SiO₂ (silicon dioxide) (space group P2₁2₁2₁) | HSEsol | computed electronic band gap 7.39 eV [expt.: SiO2 (hexagonal, P3121): band gap 8.9 eV (direct)]
Ta₂LuLaO₈ (space group P2) | r2SCAN | unit-cell edge length a 5.188 Å | lattice constant b 5.601 Å | unit-cell parameter c 5.372 Å
FeSi₂ (iron disilicide) (space group P4/mmm), (110) surface, 9.5 Å thick film | HSE06 | mean density of states in a window of roughly ±0.2 eV centred on EF 0.269 states/eV per atom
SrCaGaSi (space group Amm2), neutral Sr vacancy, 28-atom cell | N12 | mean density of states in a window of roughly ±0.4 eV centred on EF 0.489 states/eV per atom
CdZn3O4 (space group I-42m) | r2SCAN+D3(BJ) (remark: doubtful: it includes the strain energy of another functional's geometry) | formation energy per atom -1.51 eV per atom
(110)-oriented GaCoRuV surface (space group F4̄3m), 8.2 Å thick film | WC | vacuum work function 4.56 eV
(112̄0)-oriented beta-uranium disilicide surface, 6.0 Å thick film | r2SCAN | vacuum work function 3.82 eV [expt.: USi2 (phase not stated): work function 3 eV (thermionic emission)]
SnZnNi₆ (space group P6̄m2), neutral antisite zinc on the nickel sublattice (site 2 of 2), simulation box of 24 atoms | r2SCAN (remark: doubtful) | spin polarization ratio near the Fermi energy -23.02 % | total spin moment per cell 2.287 μ_B
(0001)-oriented SnPd₂Ti₂ surface (space group R3̄m), 14.2 Å thick film | r2SCAN | surface energy per unit area 1.81 J/m^2
CdZnSe2 (space group R3m), (11-20) surface, 6.2 Å film | MACE-MPA-0 (machine-learned potential) | surface energy per unit area 0.27 J/m^2
(112̄0)-oriented CrFrSe₂ surface (space group R3̄m), 7.7 Å thick film | r2SCAN | electron affinity χ 2.76 eV
Ta2VW3 (space group P4/mmm), neutral W vacancy (14-fold site), 24-atom cell | MS-B86bl | mean density of states in a window of roughly ±0.4 eV centred on EF 0.870 states/eV per atom
NaC (sodium carbide) (space group Immm), (010) surface, 16.2 Å thick film | PBEsol | electron affinity χ 2.22 eV
Ga₂Te₅ (digallium pentatelluride) (space group C2/m) | r2SCAN+D4 | computed electronic band gap 0.57 eV [expt.: Ga2Te5 (I4/m): smallest direct gap 1.36 eV (film, optical absorption corrected for scattering)]
NaBTiO₄ (space group I4̄) | PBEsol | volume per atom 12.7 Å^3/atom
Zn₂Ni₂Ge, thin film exposing the (101̄0) face, ca. 14 Å thick, in the ordered crystal's own setting, outermost Ni sites occupied by Pt | r2SCAN | mean density of states in a window of roughly ±0.2 eV centred on EF 0.400 states/eV per atom
AlIn₆P₂As₅ (space group Cm), neutral indium-site vacancy (site 3 of 6), 42-atom cell, chemical potentials of the pure elements | PBEsol+D3 (remark: doubtful: it includes the strain energy of another functional's geometry) | defect formation enthalpy ΔHf 3.36 eV
Au3Ag (space group P63/mmc), neutral Ag vacancy, 24-atom cell | SCAN (remark: doubtful) | mean density of states in a window of roughly ±0.4 eV centred on EF 0.244 states/eV per atom
MoNa₂F₆ (space group P3̄1m), neutral fluorine interstitial, 27-atom cell, chemical potentials of the pure elements | r2SCAN+D3(BJ)-ATM (remark: doubtful: it includes the strain energy of another functional's geometry) | defect formation enthalpy ΔHf -2.29 eV
HfTeSe4 (space group P2/m), sheet, 1 layer | rVV10 (remark: doubtful) | effective mass of electrons 0.16 m₀
Nb5In (space group P4/mmm) | BEEF-vdW | mean density of states in a window of roughly ±0.2 eV centred on EF 0.810 states/eV per atom
KBr2 (space group C2/m), (010) surface, 9.8 Å film | vdW-DF-cx | VBM depth below vacuum 5.98 eV
(100)-oriented AuMgBa surface (space group P4/nmm), 13.4 Å thick film | PBEsol | computed electronic band gap 0.00 eV
(100)-oriented In₂Ag₂Au₃ surface (space group C2/m), 5.9 Å thick film | BEEF-vdW | vacuum work function 4.35 eV
4H-NbSe2 (space group P-6m2), Sb substituting for Se (site 4 of 4), 1 in 24 | PET-MAD-S 1.6 (machine-learned potential) (remark: doubtful: it includes the strain energy of another functional's geometry) | energy of substitution 1.91 eV
ZrHf₅N₅ (space group C2/m), neutral hafnium-site vacancy (site 3 of 3), 33-atom cell, chemical potentials of the pure elements | HSE06 (remark: doubtful: it includes the strain energy of another functional's geometry) | defect formation enthalpy ΔHf 2.84 eV
Cd₂Pb₄S₃Se₃ (space group C2/m), neutral lead interstitial, simulation box of 36 atoms | HSE06 | computed maximum bandgap in the neighbourhood of the Fermi energy 0.627 eV | computed HOMO-LUMO gap 0.000 eV
WFeO₄Cl (space group P4/nmm) | rVV10 (remark: not the ground state) | net magnetization 0.71 μB/atom
γ2-Al₈Mn₅ (space group R3m), zinc on the manganese site (next to 6 Al and 6 Mn), 1 out of 10 | HSE06 | mean density of states in a window of roughly ±0.4 eV centred on EF 0.362 states/eV per atom | spin polarization ratio near the Fermi energy -22.44 % | total spin moment per cell 29.84 μ_B | largest single-site spin moment (m_max) 3.754 μ_B
(010)-oriented Zn₂Ba₃P₄ surface (space group C2/m), 8.6 Å thick film | HSE06 | VBM depth below vacuum 2.91 eV
(001)-oriented CoRh₂Ir₈ surface (space group C2/m), 11.6 Å thick film | r2SCAN-L (remark: doubtful: it includes the strain energy of another functional's geometry) | surface energy per unit area 2.78 J/m^2
(110)-oriented post-perovskite magnesium metagermanate surface, 5.4 Å thick film | LDA | electron affinity χ 3.98 eV